Na5LaW4O16 (I41/a): calculated and measured properties

### Lattice constant a
| source | value | notes |
|---|---|---|
| HSE06 hybrid DFT | 11.69 Å | calculated |
| measured | 11.633 Å | 300 K, diffraction |

### Volume
| source | value | notes |
|---|---|---|
| r2SCAN meta-GGA | 14.53 Å³/atom | calculated |
| measured | 15.02 Å³/atom | 300 K, diffraction |

### Lattice constant c
| source | value | notes |
|---|---|---|
| HSE06 hybrid DFT | 11.53 Å | calculated |
| measured | 11.543 Å | 300 K, diffraction |